First-principles data

At the MS1 level, ScGaAl (P6̄m2, hexagonal) shows a volume of 18.0 Å³ per atom.

According to r2SCAN meta-GGA, MgZn₂S₃ (P3m1, trigonal) (+0.5% biaxial strain in the (0001) plane) has a volume of 20.7 Å³ per atom.

According to rVV10, In2Se2BrI (Cm) (remark: doubtful: it relaxed to a cell whose proportions differ from the given one's by over 8%) has a volume of 33.4 Å³ per atom.

At the HISS level, YInGaAlN4 (Pm) shows a volume of 13.2 Å³ per atom.

At the WC level, CdAl2GeN4 (I-42m) shows a volume of 11.8 Å³ per atom.

At the r2SCAN+SOC level, In₃BN₃P (P3m1, trigonal) (+2% biaxial strain in the (11-20) plane) shows a volume of 15.2 Å³ per atom.

According to TM, SrBi2ZrO6 (R3) (at 2 GPa) has a volume of 15.3 Å³ per atom.

At the optPBE-vdW level, tetrataenite (NiFe) (-1.5% uniaxial strain along [100]) shows a volume of 11.3 Å³ per atom. Experimentally, unstrained NiFe (P4/mmm) has a volume of 11.49 Å³/atom (diffraction).